Simulation summary

Compound & Symmetry & System & Theory & Remark & Result & expt. \\
\hline
YZrSbO6 & P312 & - & HSE06 & doubtful: it includes the strain energy of another functional's geometry & formation energy -2.83 eV per atom & - \\
In3GaTeSe3 & R3m & - & PBEsol+D3(BJ) & doubtful: the gap is so narrow that the bands may be inverted & electron effective mass 0.07 electron masses & - \\
Pb2HfO4 & I4/mmm & - & HSE06 & - & theoretical band gap 2.79 eV & - \\
TiMnCrO6 & P312 & sheared by +2.4% between the [0001] and [1-100] axes & r2SCAN & not the ground state; doubtful: the cells may differ in a second way, such as a distortion that only some of them made, so their differences needn't come from the stated change & mean distance to the nearest neighbour 1.871 Å; shortest distance from Ti to its first shell of neighbours 1.918 Å; longest distance from Ti to its first shell of neighbours 2.113 Å & - \\
KBaAs & F-43m & - & LAK & - & volume 40.4 Å³ per atom & - \\
LiAgC2 & P-6m2 & - & r2SCAN & - & formation energy 0.29 eV per atom & - \\
NbW2B6 & R-3m & - & LDA & - & density of states within about 0.2 eV of the Fermi level 0.325 states/eV per atom & - \\
Zr3SSe2Te3 & P3m1 & - & r²SCAN+rVV10 & - & density of states within about 0.2 eV of the Fermi level 0.182 states/eV per atom & - \\
KTaO3 & Pnma & at a pressure of 3 GPa & SG4 & - & electron effective mass 0.95 electron masses & KTaO3 (phase not stated): electron mass 0.8 m_e (n-type, slightly oxygen-deficient, from transport, transport measurements) \\
La4Au3Li & Pmm2 & - & r2SCAN & - & lattice constant a 4.007 Å; lattice constant b 4.847 Å; lattice constant c 11.56 Å; density 8.533 g/cm³; mean distance to the nearest neighbour 3.084 Å & - \\
Y3Co7Pt2 & R-3m & - & PBEsol & - & transverse speed of sound in a polycrystal 2.196 km/s; elastic Debye temperature 299.7 K & - \\
Zr2GeC & P6_3/mmc & using the Zr2PbC cell parameters & r²SCAN+SOC & - & density of states within about 0.2 eV of the Fermi level 0.439 states/eV per atom & - \\
CoAl3 & P6_3/mmc & - & r2SCAN & - & lattice constant a 4.115 Å; lattice constant c 7.501 Å; density 4.222 g/cm³; mean distance to the nearest neighbour 2.415 Å; shortest distance from Al to its first shell of neighbours 2.376 Å; longest distance from Al to its first shell of neighbours 2.706 Å & - \\
In3Al2N2P3 & R3m & (0001) biaxial strain, ε∥ = -3%, ε⊥ = 0 & HSE06 & - & theoretical band gap 0.00 eV & - \\
Na3GaI4 & I4/mmm & +1.5% uniaxial deformation along [110] & PET-OMat-S (machine-learned potential) & - & energy relative to the unstrained cell 0.462 meV/atom; uniaxial stress, positive in tension 0.274 GPa & - \\
KTlGe2H6 & Pm & - & r²SCAN+rVV10 & doubtful & electron effective mass 0.41 electron masses & - \\
ZnO & - & biaxial ε∥ = +2.4%, (10-10) plane & HSE06 & - & electron effective mass 0.24 electron masses & unstrained ZnO (P63mc): electron mass 0.25 m_e (bare mass, polaron effect removed, cyclotron resonance) \\
MnIrNiAl & Pmmm & - & LDA & - & magnetic moment 1.04 μB per atom & - \\
CuAs2O6 & P-1 & on the lattice of CuV2O6 & PBEsol & doubtful & theoretical band gap 0.44 eV & - \\
SnInBiTe4 & - & sheet & HSE06 & - & theoretical band gap 0.60 eV & - \\
AgRuNi2C & P4/mmm & - & WC & doubtful: it includes the strain energy of another functional's geometry & formation energy 0.23 eV per atom & - \\
gray As & - & - & PET-OMAD-S+D3(BJ) (machine-learned potential) & doubtful: it relaxed to a cell whose proportions differ from the given one's by over 8% & volume 19.7 Å³ per atom & volume 21.53 Å³/atom (diffraction) \\
CePt & R-3m & - & PBEsol & - & volume 18.7 Å³ per atom & CePt (Cmcm): volume 23.78 Å³/atom (diffraction) \\
Hf2VIn & P4/mmm & (001) biaxial strain, ε∥ = +1%, ε⊥ = 0 & optB88-vdW & - & density of states within about 0.2 eV of the Fermi level 1.108 states/eV per atom; mean Fermi velocity 2.742 10⁵ m/s & - \\